Within B3LYP, cubic rubidium hexaiodotellurate(IV) is found to have a computed lowest direct bandgap of 2.66 eV.
Within hybrid DFT (HSE06), diopside (calcium magnesium disilicate) is found to have a computed band gap Eg of 6.97 eV.
cubic sodium wolframate was studied in r2SCAN+D3 (remark: of the electrons alone, at long wavelengths), where its n equals 1.66 and its refractive index anisotropy (Δn) equals 0.000. As measured, it has a refractive index of 1.679 (powder, at 589 nm, grain immersion).
millerite (NiS) in R3m was studied in B3LYP, where its unit cell dimension a equals 10.026 angstrom and its cell length c equals 3.223 angstrom. Measurements on NiS (R3m) find a = 9.616, c = 3.152 Å (millerite, 298 K, X-ray diffraction).
BaMn2P2 in I4/mmm was studied in MS2, where its computed band gap Eg equals 0.27 eV.
Within optB88-vdW, GGG (GGG) is found to have a C33 of 259 GPa, a C44 of 81.7 GPa and a C66 of 81.7 GPa. When it is measured, the C44 is 90.42 GPa (garnet, single crystal).
Within PET-OMat (a learned potential that was trained on PBE), at its own relaxed structure and not DFT's, Au₂Ho in I4/mmm is found to have a mean atomic volume of 20.9 Å³ per atom. In experiments on it, the volume is 20.15 Å³/atom (diffraction).
Within BLYP, cubic mercury difluoride is found to have a mean atomic volume of 15.5 Å³ per atom. When it is measured, the volume is 14.17 Å³/atom (diffraction).
Within BEEF-vdW, GdB6 in Pm-3m is found to have a formation energy of -0.46 eV atom⁻¹.
Within DFT (r2SCAN), magnesite (MgCO3) in R-3c is found to have a unit cell dimension a of 4.641 angstrom and a cell length c of 14.977 angstrom. Experiment gives it a = 4.63, c = 15.02 Å (magnesite).
Pr3Ga3Ge2O10S3 in P-62c was studied in hybrid DFT (HSE06), where its unit cell dimension a equals 10.115 angstrom and its cell length c equals 7.415 angstrom.
Within r2SCAN+rVV10 with independent particles and HSE06's gap, where absorption reaches 1 per μm, orthorhombic CsPbBr3 in Pnma (on the r2SCAN+rVV10 structure) is found to have a computed Eg (optical) of 2.73 eV.